Calculated properties

1. CoNiGeSi in Pmc21: DFT-LDA (remark: doubtful: it includes the strain energy of another functional's geometry) formation energy -0.46 eV/atom
2. Ta₂NbW₃C₅ in #1: DFT (PBEsol) formation energy -0.32 eV/atom
3. Cs₂Sn₂Cl₃Br₃ in #38: DFT (PBE) formation energy -1.42 eV/atom
4. Ge3C2 in Cm: DFT (PBEsol) (remark: doubtful: it includes the strain energy of another functional's geometry) formation energy 0.77 eV/atom
5. Ge₄SSe₃ in #6: rev-vdW-DF2 formation energy -0.28 eV/atom
6. marcasite FeTe2 in Pnnm: DFT (PBE) formation energy -0.19 eV/atom [lab value: formation enthalpy -0.25 eV/atom (ε, 298 K)]
7. In₃Al₂As₂Sb₃ in #44: PET-OMat-S (machine-learned potential) formation energy -0.17 eV/atom
8. Mg₂ZnCd₃O₆ in #8: LAK (remark: doubtful: it includes the strain energy of another functional's geometry) formation energy -1.94 eV/atom
9. lead monoxide (PbO) in #31: PBE+D3(BJ) formation energy -1.11 eV/atom [lab value: PbO (P4/nmm): formation enthalpy -219.2 kJ/mol (red form)]
10. Pt3TeS2Se3, sheet: DFT-LDA (remark: doubtful: it includes the strain energy of another functional's geometry) formation energy -0.34 eV/atom
11. Al2PAs in R3m: DFT-LDA (remark: doubtful: it includes the strain energy of another functional's geometry) formation energy -0.53 eV/atom
12. Ga3Te2Se, sheet: r2SCAN meta-GGA formation energy -0.50 eV/atom
13. zinc-blende gallium(III) arsenide in #216: PBE+D3(BJ) formation energy -0.31 eV/atom [lab value: formation enthalpy -71 kJ/mol (298 K)]
14. TiSnSi2O8 in P3: DFT (PBE) formation energy -2.34 eV/atom
15. TaSi₃C₂Ge₂ in #156: DFT (PBEsol) formation energy 0.33 eV/atom
16. cubic zirconium oxide sulfide: SevenNet-0+D3(BJ) (machine-learned potential) formation energy -2.59 eV/atom
17. In2AlGaS6 in R3: PBE+D3 (remark: doubtful: it includes the strain energy of another functional's geometry) formation energy -0.80 eV/atom
18. Rb₂K₂Al₃GaH₁₆ in #12: DFT (PBEsol) formation energy -0.14 eV/atom
19. In3GaS4, sheet: r2SCAN meta-GGA formation energy -0.71 eV/atom
20. GeSb2Te4 in R-3m: DFT (PBE) formation energy -0.02 eV/atom [lab value: formation enthalpy -79.14 kJ/mol (layered tetradymite-like, 298 K, silver-saturated, extrapolated from 455-505 K, EMF of galvanic cells)]
21. CrPd3Co2O6 in C2/m: DFT (PBEsol) formation energy -1.06 eV/atom
22. Pt₆Si₃Ge in #12: RPBE (remark: doubtful: it includes the strain energy of another functional's geometry) formation energy -0.55 eV/atom
23. BiSbSeTe₂ in #6, 2D form, 1 ML: r2SCAN meta-GGA (remark: doubtful: it includes the strain energy of another functional's geometry) formation energy -0.23 eV/atom
24. gamma-trisilicon tetranitride in #227: revPBE+D3 (remark: doubtful: it includes the strain energy of another functional's geometry) formation energy -0.90 eV/atom [lab value: formation enthalpy -776 kJ/mol (powder, oxide melt drop solution calorimetry)]